DFT results

| compound | space group | observed | functional | result |
|---|---|---|---|---|
| Cl₄HgMn | R3̄m | - | HSE | computed VBM–CBM gap 3.39 eV |
| NaO₃Ta | Cmcm | NaO3Ta (orthorhombic perovskite, Pnma): formation enthalpy = -1378 kJ/mol (powder, 298 K, oxide melt solution calorimetry with thermochemical cycle) | r²SCAN+rVV10 | formation energy from the elements -2.93 eV atom⁻¹ |